Simulation summary

At the PET-MAD-S 1.6 (machine-learned potential) level, BeHgS2 (space group P4/mmm) (remark: without LO-TO splitting) shows a highest-frequency Γ mode without LO–TO splitting of 355 1/cm.

According to PET-OMat-S (machine-learned potential), Sc3GaAl2N6 (space group P3m1) (remark: without LO-TO splitting) has a highest-frequency Γ mode without LO–TO splitting of 754 1/cm.

According to PBEsol, B3As2Sb (space group P3m1) (remark: without LO-TO splitting) has a highest-frequency Γ mode without LO–TO splitting of 694 1/cm.

According to PET-OMat-S (machine-learned potential), MnFePt6 (space group Fm-3m) (remark: not the ground state; without LO-TO splitting) has a highest-frequency Γ mode without LO–TO splitting of 205 1/cm.

According to PET-OMAD-S (machine-learned potential), fluorite MgF2 (space group Fm-3m) (-3% uniaxial strain along [110], other dimensions held) (remark: without LO-TO splitting) has a highest-frequency Γ mode without LO–TO splitting of 422 1/cm. Experimentally, unstrained MgF2 (P42/mnm) has a highest zone-centre phonon of 515 cm⁻¹ (polarized Raman scattering at room temperature).

At the MACE-MPA-0 (machine-learned potential) level, Y2TaAsO8 (space group Cm) (remark: without LO-TO splitting) shows a highest-frequency Γ mode without LO–TO splitting of 796 1/cm.

At the MACE-MPA-0 (machine-learned potential) level, Ag2PbAsI (space group P3m1) (+0.75% biaxial strain in the (0001) plane) (remark: without LO-TO splitting) shows a highest-frequency Γ mode without LO–TO splitting of 171 1/cm.

According to PET-MAD-S 1.6 (machine-learned potential), TaSiC2 (space group P63mc) (remark: without LO-TO splitting) has a highest-frequency Γ mode without LO–TO splitting of 776 1/cm.

At the PET-MAD-S 1.6 (machine-learned potential) level, zinc-blende TaC (+4.5% shear strain between [001] and [110]) (remark: without LO-TO splitting) shows a highest-frequency Γ mode without LO–TO splitting of 646 1/cm.

According to LDA, VTiCN (space group P4/mmm) (remark: without LO-TO splitting) has a highest-frequency Γ mode without LO–TO splitting of 662 1/cm.

At the PET-MAD-S 1.6 (machine-learned potential) level, GaAlSb2 (space group P3m1) (remark: without LO-TO splitting) shows a highest-frequency Γ mode without LO–TO splitting of 320 1/cm.

According to PBEsol, Ba2ZrTiO6 (space group P4mm) (remark: without LO-TO splitting) has a highest-frequency Γ mode without LO–TO splitting of 754 1/cm.

At the GFN1-xTB (tight binding) level, Al3PAs2 (space group Imm2) (at 3 GPa) (remark: without LO-TO splitting) shows a highest-frequency Γ mode without LO–TO splitting of 435 1/cm.

At the PW91 level, LuPdZnAl (space group F-43m) (remark: without LO-TO splitting) shows a highest-frequency Γ mode without LO–TO splitting of 217 1/cm.

According to LDA, MoCu (space group P4/mmm) (remark: without LO-TO splitting) has a highest-frequency Γ mode without LO–TO splitting of 263 1/cm.

According to PBE, TiSiO4 (space group P-6m2) (+3% uniaxial strain along [1-100]) (remark: without LO-TO splitting) has a highest-frequency Γ mode without LO–TO splitting of 1153 1/cm.

According to GFN1-xTB (tight binding), SnZr3SSe7 (space group P3m1) (remark: doubtful: it relaxed to a cell whose proportions differ from the given one's by over 8%; without LO-TO splitting) has a highest-frequency Γ mode without LO–TO splitting of 264 1/cm.

At the LDA level, Na3AgO (space group Pm-3m) (-1.6% biaxial strain in the (001) plane) (remark: without LO-TO splitting) shows a highest-frequency Γ mode without LO–TO splitting of 419 1/cm.

According to PBEsol, Na2PdI6 (space group Fm-3m) (remark: without LO-TO splitting) has a highest-frequency Γ mode without LO–TO splitting of 214 1/cm.

At the PBEsol level, HfTiO4 (space group Cmmm) (on the lattice of GeTiO4) (remark: without LO-TO splitting) shows a highest-frequency Γ mode without LO–TO splitting of 976 1/cm.

According to Vashishta (force field), InP (-3% uniaxial strain along [110]) (remark: without LO-TO splitting) has a highest-frequency Γ mode without LO–TO splitting of 329 1/cm. In experiments on unstrained InP (zinc blende (B3), F-43m), the highest zone-centre phonon is 306.9 cm⁻¹ (confocal micro-Raman).

According to PET-MAD-S 1.6 (machine-learned potential), Cs2SiS4 (space group C2/m) (remark: without LO-TO splitting) has a highest-frequency Γ mode without LO–TO splitting of 608 1/cm.

At the PBEsol level, Cu2AgIn (space group F-43m) (remark: without LO-TO splitting) shows a highest-frequency Γ mode without LO–TO splitting of 176 1/cm.

According to MACE-MPA-0 (machine-learned potential), HgZn2O3 (space group P3m1) (remark: without LO-TO splitting) has a highest-frequency Γ mode without LO–TO splitting of 548 1/cm.